First-principles data

| formula | space group | case | experiment | functional | remark | result |
|---|---|---|---|---|---|---|
| Ni2PdPt3Sb6 | R-3 | - | - | HSE | - | volume 19 Å³/atom |
| Ca2MgSi3 | R-3m | - | - | HSE | - | elastic constant C33 184.0 GPa; elastic constant C44 35.29 GPa; Poisson's ratio (Hill average) 0.190; longitudinal speed of sound in a polycrystal 6.814 km/s; transverse speed of sound in a polycrystal 4.215 km/s; elastic Debye temperature 509.1 K |
| CsSnAlF6 | P1 | - | - | GGA-PBEsol | - | electron effective mass 0.97 m_e |
| V5Ga | Cmmm | - | - | PET-MAD-S 1.6 (machine-learned potential) | - | lowest optical phonon at the zone centre (negative if imaginary) 127.7 cm⁻¹ |
| Y2SSeH2 | P-3m1 | - | - | SCAN | - | volume 16 Å³/atom |
| corundum-type Ti2O3 | R-3c | - | band gap 0.2 eV (corundum, approximate, semiconducting phase below 390 K) | HSE | doubtful | calculated band gap 0.4 eV |
| MgZn2WN4 | I-42m | - | - | GGA-PBEsol | - | volume 12 Å³/atom |
| TiTaNbIr | F-43m | (001) plane strained biaxially by -1.5% | - | GGA-PBEsol | - | volume 16 Å³/atom |
| Sn3Ge4C | P3m1 | uniaxial [0001] strain of +2% | - | GFN1-xTB (tight binding) | - | volume 24 Å³/atom |
| CsCuAlF6 | C2 | on the lattice of CsAgAlF6 | - | SevenNet-0 (machine-learned potential) | without LO-TO splitting | highest zone-center phonon 569 cm-1 |
| magnesium hexafluorostannate (MgSnF6) | Fm-3m | - | - | r2SCAN+rVV10+SOC | - | volume 15 Å³/atom |
| L21 TiPd2In | - | - | - | BEEF-vdW | without LO-TO splitting | highest zone-center phonon 175 cm-1 |
| AgIn2Au | I4mm | - | - | r²SCAN | - | resistivity times mean free path, ρλ (in the basal plane) 10.60 10⁻¹⁶ Ω m²; resistivity times mean free path, ρλ (along c) 12.40 10⁻¹⁶ Ω m² |
| Zn3GaAlSe6 | R3m | - | - | HSE | - | volume 23 Å³/atom |
| zinc-blende indium monobismuthide | - | - | InBi (P4/nmm): thermal conductivity 0.011 W/(cm K) | PET-OMat-S (machine-learned potential) | - | mean lattice thermal conductivity at 300 K 4.622 W/(m K); mean lattice thermal conductivity at 300 K with a single isotope of each element 4.625 W/(m K) |
| KAu3S2 | P-3m1 | - | - | HSE | - | calculated smallest direct gap 2.997 eV |
| SrSn2Te3 | P-3m1 | - | - | GGA-PBEsol | - | hole mass (harmonic mean over directions) 0.166 m_e; shear modulus (Hill average) 24.99 GPa; Young's modulus (Hill average) 62.68 GPa; elastic constant C11 73.10 GPa; elastic constant C12 18.93 GPa |
| strontium dialuminate (SrAl4O7) | C2/c | uniaxial [010] strain of +2% | SrAl4O7 (C2/c): optical gap 5.11 eV (powder, doped with 15% Dy3+, combustion synthesis, UV absorption) | HSE | - | calculated band gap 5.4 eV |
| TaW4N5 | Amm2 | - | - | GGA-PBEsol | - | density of states within about 0.2 eV of the Fermi level 0.434 states/eV per atom; shear modulus (Hill average) 190.1 GPa; Young's modulus (Hill average) 491.9 GPa; Poisson's ratio (Hill average) 0.293; longitudinal speed of sound in a polycrystal 6.352 km/s; transverse speed of sound in a polycrystal 3.435 km/s |
| ZnGe2 | Fm-3m | - | - | mBEEF | - | formation energy 0.2 eV/atom |
| Mg4ZnGa | I422 | - | - | r²SCAN | - | density 3.237 g/cm³; mean distance to the nearest neighbour 2.783 Å; lattice constant a 6.667 Å; lattice constant c 5.362 Å; mean distance from the Zn site to its 10 nearest neighbours 2.804 Å |
| MgGa2SiSb4 | I-42m | - | - | PET-OMat-S+D3(BJ) (machine-learned potential) | - | bulk modulus 48 GPa |
| CdMgZn2Te4 | I-4 | - | - | LDA | doubtful: it includes the strain energy of another functional's geometry | formation energy -0.5 eV/atom |
| orthorhombic dicadmium stannate | - | uniaxial [001] strain of +2.25% | Cd2SnO4 (Pbam): a = 5.546, b = 9.888, c = 3.193 Å (diffraction, on the paper's own axes) | r²SCAN | - | lattice constant a 5.572 Å; lattice constant b 9.823 Å; lattice constant c 3.272 Å; density 7.558 g/cm³; mean distance to the nearest neighbour 2.130 Å; shortest distance from O to its first shell of neighbours 2.042 Å |
| WPtAu | P4/nmm | - | - | HSE | - | lowest optical phonon at the zone centre (negative if imaginary) 34.50 cm⁻¹ |
| ordered Rb0.5Na0.5BeP | P4mm | - | - | PET-MAD-S 1.6 (machine-learned potential) | - | formation energy -0.5 eV/atom |
| Na2KPdCl5F | Cm | - | - | GGA-PBEsol | - | lowest optical phonon at the zone centre (negative if imaginary) -30.59 cm⁻¹ |
| ordered AgIn0.5Al0.5Te2 | I-4 | - | - | GGA-PBEsol | doubtful | static dielectric constant 13 |
| Cd2Zn3S2Te3 | R3m | +2.4% biaxial strain in the (0001) plane | - | PET-OMat-S+D3(BJ) (machine-learned potential) | - | energy relative to the unstrained cell 8.884 meV/atom; mean in-plane stress, positive in tension 2.108 GPa |
| 1T-hafnium(IV) sulfide | - | +3.6% axial strain along [1-100] at fixed cross-section | - | r2SCAN+rVV10 | - | energy relative to the unstrained cell 12.94 meV/atom; uniaxial stress, positive in tension 5.133 GPa |
| Y2Se2S | P-1 | - | - | GGA-PBEsol | - | bulk modulus 47 GPa |
| Cu2CdSiS2Te2 | C2 | +2% uniaxial strain along [001], other dimensions held | - | HSE | - | calculated smallest direct gap 1.568 eV; energy relative to the unstrained cell 2.415 meV/atom; uniaxial stress, positive in tension 1.627 GPa |